Simulation summary

r²SCAN run on BaPd2Si2 in P4/nmm, no. 129 finished: elastic constant C33 = 38.48 GPa, elastic constant C44 = 42.25 GPa, Poisson's ratio (Hill) = 0.254, longitudinal sound speed in the polycrystalline material = 3.490 km s⁻¹, transverse elastic wave velocity in the polycrystal = 2.004 km s⁻¹, Debye temperature from elastic wave velocities = 240.4 K
WC run on Mg6S5Te in R3, no. 146 finished: hole conductivity effective mass (directional harmonic mean) = 0.835 m₀
PET-OMat-S (machine-learned potential) run on Pd12Re in Im-3, no. 204 finished: incompressibility = 160 GPa
r²SCAN run on B4Co3Fe4Ni in Amm2, no. 38 finished: 589 nm refractive index = 3.332, 193 nm refractive index = 1.597
DD-r2SCANH+SOC run on C3H9In in P42/n, at 1.5 GPa finished: calculated direct band gap = 6.153 eV
HSE run on Ga3GeRh4 in R3, no. 146 finished: calculated band gap E_g = 0.0 eV
GGA-PBEsol run on Fe2Rh5Si in Pbam finished: lowest zone-center optical phonon frequency (negative if imaginary) = 75.24 cm⁻¹
r²SCAN run on CdCo2GaIr2Ti2 in P-4m2, no. 115 (remark: doubtful: the run may have ended in a false, metastable or unconverged electronic or spin state) finished: elastic constant C33 = 274.7 GPa, elastic constant C44 = 114.7 GPa
GGA-PBEsol run on Hf3Fe2Ni in I4/mmm, I4/mmm order with 56% unlike pairs finished: mean atomic volume = 15 Å^3/atom
N12 run on PbTaW2 in Ama2, no. 40 finished: formation energy = 0.5 eV per atom
GGA-PBEsol run on BaEu4Y4 in I4/mmm, no. 139 finished: formation energy = 0.1 eV per atom
r²SCAN run on InNiSe8Ti4 in F-43m, no. 216 (remark: doubtful) finished: mean atomic volume = 22 Å^3/atom
optB88-vdW run on GeMg2S4 in Fd-3m, no. 227 finished: mean atomic volume = 20 Å^3/atom
DFT-LDA run on Rb2AlF6 in P-3m1, at 15 GPa finished: mean density of states in a window of roughly ±0.2 eV centred on E_F = 1.349 states/eV per atom
GGA-PBEsol run on Cd5HgS3Se3 in P3m1, no. 156 finished: mean atomic volume = 27 Å^3/atom
HSE06+D3(BJ) run on Pt2S10Sn2V in P-3m1, no. 164 finished: net magnetic moment μ = 0.1 Bohr magnetons per atom
vdW-DF3-opt2 run on L12 Pt3Ag in Pm-3m, +1% uniaxial strain along [110] finished: mean atomic volume = 16 Å^3/atom; vs measured: unstrained Pt3Ag (Pm-3m): volume = 14.83 Å³/atom (diffraction)
r²SCAN run on Ge4Si5Sn in Imm2, no. 44 finished: mean atomic volume = 22 Å^3/atom
rVV10 run on C7H8N4S in P21, no. 4 finished: conduction-band effective mass = 6.14 m₀
HSE run on h-O3W in P6/mmm, no. 191, biaxial ε_∥ = -1%, (11-20) plane finished: lattice parameter a = 7.321 Å, cell length c = 3.752 Å, calculated density = 6.588 g/cc, nearest-neighbor distance averaged over all atoms = 1.885 Å, shortest W nearest-neighbour distance = 1.876 Å, longest W bond length in the first coordination shell = 1.903 Å; vs measured: unstrained O3W (P21/c): density = 7.27 g/cm³; unstrained O3W (P6/mmm): a = 7.298, c = 3.899 Å (diffraction)
DFT-LDA run on InSn2Zn2 in I4/mmm, no. 139 finished: lowest zone-center optical phonon frequency (negative if imaginary) = 56.15 cm⁻¹
r²SCAN run on Au2Co3Mn2NNi in Fmm2, no. 42, biaxial ε_∥ = -0.75%, (001) plane finished: lattice parameter a = 7.336 Å, b-axis length = 7.722 Å, cell length c = 7.761 Å, calculated density = 11.38 g/cc, nearest-neighbor distance averaged over all atoms = 2.123 Å, shortest Co nearest-neighbour distance = 1.965 Å
r2SCAN+SOC run on Ca3CdZn3 in Imm2, no. 44 finished: mean density of states in a window of roughly ±0.2 eV centred on E_F = 0.682 states/eV per atom
PET-MAD-S 1.6+D3(BJ) (machine-learned potential) run on ZnWO4 in P2/c finished: mean atomic volume = 11 Å^3/atom; vs measured: volume = 11.07 Å³/atom (293 K, diffraction)